Computed values

Formula	Space group	System	Functional	Result	expt.
W3Mo	C2/m, #12	R-3m ordering	DFT (PBEsol)	density 17.23 g/cm³; mean distance to the nearest neighbour 2.725 Å	-
MnGeS2	C2/m, #12	(001) biaxial strain, ε = -1%	DFT (PBE)	volume 18.4 Å³ per atom	-
antimony(III) oxyfluoride	P21/c, #14	-	PBE+D3(BJ)	volume 15.6 Å³ per atom	SbOF (Pnma): volume 16.62 Å³/atom (diffraction)
SrAl2ZrO6	Imm2, #44	under 6 GPa	DFT (PBE)	lattice constant a 5.298 Å; lattice constant b 7.414 Å; lattice constant c 5.230 Å; density 5.316 g/cm³; mean distance to the nearest neighbour 1.954 Å; shortest distance from Al to its first shell of neighbours 1.840 Å	-